First-principles data

crystal  symmetry  functional  remark  result  observed
Ca3Ag2Al4  C2/m  r²SCAN  -  calculated E_gap 0.00 eV  -
Na3LaAc2Te6  C2/m  r²SCAN+rVV10  -  La–Te nearest-neighbor distance 3.24 angstrom; Na–Te nearest-neighbor distance 3.26 angstrom; Ac–Te nearest-neighbor distance 3.31 angstrom  -
C4H9N7  P2_1/m, #11  r²SCAN+rVV10 shifted to the HSE06 gap  -  threshold energy for direct absorption of 1 per micrometer 6.59 eV; calculated absorption onset relative to the band gap 0.13 eV; threshold energy for direct absorption of 10 per micrometer 6.63 eV; direct-transition absorption coefficient α(589 nm) 0.00 per μm; maximum theoretical PV efficiency for a 0.5-micrometer-thick absorber (direct absorption only) 0.0 %  -
MgPdPtGa  F-43m, #216  r²SCAN  -  calculated energy gap including spin-orbit interaction 0.00 eV  -
MgPd5S  P4/mmm  r²SCAN  -  average Mg Bader charge 1.62 e; average Pd Bader charge -0.25 e; average S Bader charge -0.38 e  -
CaBiSc2O6  R3  r²SCAN shifted to the HSE06 gap  -  ordinary refractive index at 589 nm 2.61; refractive index n in the crystallographic c direction at λ = 589 nm 2.23  -
Cs2TeI2Cl4  I4/mmm, #139  HSE06  -  calculated E_gap 2.20 eV  -
Rb2Ag2PaSe4  C2/m, #12  r²SCAN+rVV10  -  avg. Bader vol. (Rb) 27.8 Å³; avg. Bader vol. (Ag) 20.3 Å³; avg. Bader vol. (Pa) 21.3 Å³; avg. Bader vol. (Se) 33.9 Å³  -
K2SnAs2S6  P-3, #147  HSE06  -  calculated direct band gap 2.22 eV; calculated energy gap including spin-orbit interaction 1.93 eV; calculated lowest direct bandgap including spin-orbit interaction 2.22 eV  optical gap = 1.89 eV (at an unstated temperature, by diffuse reflectance, on a powder)
ordered AgGa2.5Al2.5  C2/m, #12  r²SCAN  -  optical reflectivity R at 450 nm 87 %; optical reflectivity R at 550 nm 88 %; optical reflectivity R at 633 nm 87 %; optical reflectivity R at 650 nm 87 %  -
Sr2RhPd4Sn3  P-4m2, #115  r²SCAN  -  optical reflectivity R at 450 nm 47 %; optical reflectivity R at 550 nm 58 %; optical reflectivity R at 633 nm 63 %; optical reflectivity R at 650 nm 63 %  -
MnCr2Se6  C2/m, #12  HSE06  -  calculated E_gap 0.00 eV  -
MnGeS3  P2_1/c, #14  r²SCAN+rVV10  -  convex hull distance ΔE_hull 62 meV per atom; E_coh 3.98 eV atom⁻¹; mass density 3.11 g/cm3  -
La4RuIn  F-43m  r²SCAN  -  number of electrons in occupied 5d states per La atom 2.2; barycentre of the filled part of the La 5d band referenced to the Fermi energy -1.48 eV; number of electrons in occupied 4f states per La atom 0.2; barycentre of the filled part of the La 4f band referenced to the Fermi energy -1.32 eV; number of electrons in occupied 4d states per Ru atom 7.4; barycentre of the filled part of the Ru 4d band referenced to the Fermi energy -2.07 eV  -
CaY2Mg5  I4/mmm  r²SCAN  -  mean atomic volume 27.0 Å³/atom  -
HoAu2Si2  I4/mmm, #139  r²SCAN  -  ε1 at 633 nm 4.6; ε2 at 633 nm 16  -
HfNbSn  I4mm, #107  r²SCAN  -  average Hf Bader charge 0.95 e; average Nb Bader charge -0.04 e; average Sn Bader charge -0.90 e  -
Na2CN2  C2/m, #12  r²SCAN  -  modulus of rigidity (G) 24.0 GPa; Young's modulus (Y) 61.5 GPa; lateral contraction ratio ν 0.28; mass density 2.24 g/cm3; bulk modulus under hydrostatic loading 45.4 GPa; universal anisotropy index A^U 2.1  -
SrH2BrF8  P-1, #2  r²SCAN  -  mean atomic volume 13.4 Å³/atom  -
BaAu2Bi2  P4/nmm  r²SCAN+rVV10  -  average Ba Bader charge 1.34 e; average Au Bader charge -0.77 e; average Bi Bader charge 0.10 e  -
PdTeICl  P-1  r²SCAN+rVV10  -  convex hull distance ΔE_hull 15 meV per atom; E_coh 2.90 eV atom⁻¹; mass density 6.01 g/cm3; formation energy with SOC -0.460 eV atom⁻¹  -
Tl2TiI2Cl4  I4/mmm, #139  HSE06  -  calculated direct band gap 2.08 eV; calculated energy gap including spin-orbit interaction 1.89 eV; calculated lowest direct bandgap including spin-orbit interaction 2.04 eV  -
NaCu2U2S6  P-1, #2  r²SCAN  -  magnitude of ms(U) with SOC 1.46 μB; total spin magnetic moment with spin-orbit coupling 2.79 μB per formula unit  -
Li2BaZrF8  I-4, #82  r²SCAN  -  in-plane (ab) hole effective mass 9.4 m_0; hole effective mass along the c axis 6.1 m_0  -
Li4Dy3YS8  R-3m, #166  HSE06  4f levels left out  calculated E_gap 2.85 eV  -
NiB  Pnma, #62  r²SCAN  -  EFG tensor eigenvalue Vzz for Ni 2.60 ×10²¹ V/m²; (Vxx − Vyy)/Vzz at the Ni site 0.48; magnitude of the Ni quadrupole coupling constant 10.2 MHz; highest NQR transition frequency for Ni 5.29 MHz; EFG tensor eigenvalue Vzz for B -0.41 ×10²¹ V/m²; (Vxx − Vyy)/Vzz at the B site 0.67  -
Fr2HfTe3O12  R-3m, #166  r²SCAN  -  number of electrons in occupied 5d states per Hf atom 1.7; Hf 5d-band center vs. VBM (occupied states) -3.11 eV; number of electrons in occupied 5s states per Te atom 0.7; Te 5s-band center vs. VBM (occupied states) -9.71 eV; number of electrons in occupied 5p states per Te atom 1.3; Te 5p-band center vs. VBM (occupied states) -5.57 eV  -
Cs2MnCl4  P2_1/m, #11  r²SCAN+U+rVV10  -  magnetic moment per atom 0.00 Bohr magnetons per atom  -
K3Cu2MgCl9  P-3m1, #164  r²SCAN  -  E(VB) − E(VB−1) in the spin channel of the valence-band maximum 0.10 eV  -
MgAu12Al6  R-3, #148  r²SCAN  -  magnitude of the Al quadrupole coupling constant 8.56 MHz; highest NQR transition frequency for Al 2.27 MHz  -
Ni7Sn2GeAs2  I4/mmm, #139  HSE06  -  calculated E_gap 0.00 eV  -
BaCa2CdCl8  P2/m  HSE06  -  calculated E_gap 5.54 eV  -